| Formula | Space group | expt. | Method | Theoretical band-gap energy [eV] |
|---|---|---|---|---|
| tetragonal MnCoAl₅ | P4/mmm | - | DFT-r2SCAN | 0.00 |
| tetragonal WSi | P4/nmm | - | DFT-r2SCAN | 0.00 |
| monoclinic La₂MgIr₂ | C2/c | - | DFT-HSE06 | 0.00 |
| orthorhombic AuGa | Pnma | band gap = 0 eV (a metal, no gap) | DFT-r2SCAN | 0.00 |